r²SCAN, over all directions predicts that Bi2AsS2 (space group C2/m, no. 12) has an electron effective mass of 0.24 electron masses.
the study of a defect (r²SCAN, against HSE06's band edges) predicts that interstitial Mg in SnS2 (space group Fd-3m) has a defect's formation energy in mid-gap, under the growth that favours it of -0.60 eV and an interstitial's formation energy in mid-gap, from its element of -3.48 eV.
r2SCAN gives Ag5In3 intermetallic (space group C2/c, no. 15) a density of 9.49 g/cm³, an energy above competing phases of 19 meV/atom, a cohesive energy of 2.73 eV/atom and a states at Fermi level of 0.30 per eV per atom.
HSE06 predicts that BaAg2GeTe4 (space group I222, no. 23) has a formation energy of -0.64 eV per atom.
PBEsol gives hafnium copper silicide (HfCuSi2) (space group P4/nmm, no. 129) a volume of 14.8 Å³ per atom.
r2SCAN predicts that the (110) surface of Mg3Au2Hg (space group P4/mmm) has a work function of 4.06 eV.
r2SCAN predicts that a (0 1 0) slab of DyPdCd2 intermetallic (space group Cmcm, no. 63) has a surface energy of 1.10 J/m².
HSEsol predicts that perovskite CdSnO3 has a computed band gap of 2.72 eV. When it is measured, the band gap is 3.0 eV (powder).